Simulation summary

Formula; Space group; System; Functional; Remark; ω_max(Γ) [cm-1]; measured
HfZrZnIn; I4/mmm, No. 139; at 15 GPa; SevenNet-0 (machine-learned potential); without LO-TO splitting; 223; -
In₂Ga₂Se₃Te; Cm, No. 8; +1% equibiaxial strain in (100); SevenNet-0+D3(BJ) (machine-learned potential); without LO-TO splitting; 248; -
tetragonal AgGaS₂; -; +2.4% uniaxial strain parallel to [110]; r2SCAN; without LO-TO splitting; 360; unstrained AgGaS2 (I-42d): highest zone-centre phonon = 368 cm⁻¹ (a transverse E mode)
Nb₃Co₂Al₃; P6̄2m, No. 189; -; PET-OMat-S (machine-learned potential); without LO-TO splitting; 311; -
wurtzite CdSe; P63mc; -1.5% uniaxial strain along [11-20]; PBEsol; without LO-TO splitting; 185; -
LiCa2NTe; P4/mmm; -; optB88-vdW; without LO-TO splitting; 388; -
BaCa₃Pb₈; R32, No. 155; -; r2SCAN; without LO-TO splitting; 152; -
Rh₃Ga; Pm3̄m, No. 221; -; PBEsol; without LO-TO splitting; 231; -